NiPdGe₂(100) surface (space group Pmn2₁), 8.8 Å film by LDA -> density of states within about 0.2 eV of the Fermi level 0.501 states/eV per atom
ReW₂MoO₁₂ (space group P4mm) by PBEsol -> volume 13.7 Å³/atom
Si₆C₃SnGe₂(010) surface (space group Cm), 5.4 Å film by PET-OMat-S (machine-learned potential) -> surface energy 1.32 J/m2
GaInP2 (space group C2/m), As substituting for P, 1 in 18 by SevenNet-l3i5 (machine-learned potential) -> substitution energy -0.91 eV
Sn₂GeSiO₈(100) surface (space group Cmm2), 9.6 Å film by HSE06@PBE -> electron affinity 5.79 eV
rock-salt HfN(001) surface, 11.3 Å film by SevenNet-0 (machine-learned potential) -> surface energy 1.14 J/m2
Li₄GeO₄ (space group Cmcm) by PBEsol -> volume 9.9 Å³/atom; vs experimental value: volume 9.60 Å³/atom (diffraction)
ScAlCl₆ (space group R3̄), germanium substituting for aluminum, 1 in 4 by PBE -> net spin moment of the cell 0.907 μB, largest spin moment on one atom 0.196 μB
fcc Co(001) surface, 3.5 Å film by revPBE (remark: doubtful: it includes the strain energy of another functional's geometry) -> surface energy 2.66 J/m2; vs experimental value: Co (Fm-3m): mean surface energy 1.95 J/m² (solid-vapour, near melting point)
Na2CuF4 (space group P21/c) by PBEsol -> volume 12.2 Å³/atom; vs experimental value: volume 12.26 Å³/atom (diffraction)
chalcopyrite BeSiAs₂, sulfur substituting for arsenic, 1 in 16 by r2SCAN (remark: doubtful) -> net spin moment of the cell 0.416 μB, largest spin moment on one atom 0.042 μB
PtCu₂ (space group Immm) by PBE -> lattice constant a 2.732 Å, lattice constant b 3.679 Å, lattice constant c 7.964 Å, density 13.37 g/cm³, mean distance to the nearest neighbour 2.636 Å, shortest distance between two atoms 2.634 Å